When SnSi<sub>4</sub>C<sub>2</sub>Ge<sub>3</sub> in Cm (-1% uniaxial deformation along [001]) is calculated with DFT-PBE, the cell volume per atom is 17 Å³ per atom.
We ran DFT-PBEsol on AgMo in Cmmm and found that its cell volume per atom is 16 Å³ per atom.
When Al<sub>4</sub>In<sub>2</sub>N<sub>3</sub>Sb<sub>3</sub> in P3m1 is calculated with rVV10, the cell volume per atom is 20 Å³ per atom.
When cubic perovskite AlLaO<sub>3</sub> is calculated with PET-OMat-S (machine-learned potential), the cell volume per atom is 11 Å³ per atom. In experiments on it, the volume is 11.11 Å³/atom (diffraction).